Crystal & Space group & System & Functional & Result & experiment \\
\hline
HfZrC2 & R-3m & F substituting for C, 1 in 14 & PBEsol & cell parameter a 3.287 Å; c-axis lattice parameter 16.12 Å; average nearest-neighbor distance at the 6-coordinate dopant site 2.450 Å; change in average atomic volume 0.838 % & - \\
arsenic triselenide (As$_2$Se$_3$) & - & atomically thin sheet & PBE & cell parameter a 4.496 Å; cell parameter along the b axis 12.08 Å; mean distance to the closest neighbouring atom 2.422 Å; vertical distance between the top and bottom atoms 2.914 Å; average nearest-neighbor distance around Se (CN = 2) 2.445 Å & - \\
Hf$_4$Sn$_{12}$PS$_{31}$ & R3m & - & r2SCAN & cell parameter a 14.85 Å; c-axis lattice parameter 17.97 Å & - \\
Hf$_2$CH & R$\bar{3}$m & oxygen replacing carbon (OC), 1 out of 7 & PBEsol & cell parameter a 3.245 Å; c-axis lattice parameter 15.54 Å; average nearest-neighbor distance at the 6-coordinate dopant site 2.241 Å; change in average atomic volume -1.029 % & - \\
vacancy-ordered double perovskite cesium hexachlorotitanate & - & - & PBEsol & cell parameter a 10.18 Å & a = 10.24 Å \\
CdHgTe$_2$ & P3m1 & - & PBEsol & cell parameter a 4.593 Å; c-axis lattice parameter 7.525 Å; theoretical density 6.864 g/cc; mean distance to the closest neighbouring atom 2.814 Å; minimum interatomic distance 2.811 Å & - \\
PbSiO3 & Pm-3m & N substituting for O, 1 in 24 & PBE & cell parameter a 3.743 Å; average nearest-neighbor distance at the 2-coordinate dopant site 1.877 Å; change in average atomic volume 0.005 % & - \\
divanadium nitride (V$_2$N) & I4$_1$/amd & - & PBEsol & cell parameter a 3.969 Å; c-axis lattice parameter 7.954 Å; theoretical density 6.142 g/cc; mean distance to the closest neighbouring atom 1.930 Å; minimum interatomic distance 1.930 Å & V2N (hexagonal, P-31m): density 5.99 g/cm³ (theoretical density) \\
SnSSe & P3m1 & - & PBE+D3(BJ) & cell parameter a 3.749 Å; c-axis lattice parameter 17.83 Å & - \\
lanthanum hexaboride (LaB$_6$) & Pm$\bar{3}$m & - & r2SCAN & cell parameter a 4.153 Å & a = 4.153 Å (cubic, CsCl type) \\
Mo$_6$SnS$_8$ Chevrel phase & - & - & PBE & cell parameter a 9.262 Å; c-axis lattice parameter 11.45 Å & a = 9.181, c = 11.363 Å (diffraction) \\
In5GaP6 & Pm & Zn substituting for In (site 1 of 5), 1 in 10 & LDA & cell parameter a 6.972 Å; cell parameter along the b axis 4.020 Å; c-axis lattice parameter 9.930 Å; average nearest-neighbor distance at the 4-coordinate dopant site 2.342 Å; change in average atomic volume -2.455 % & - \\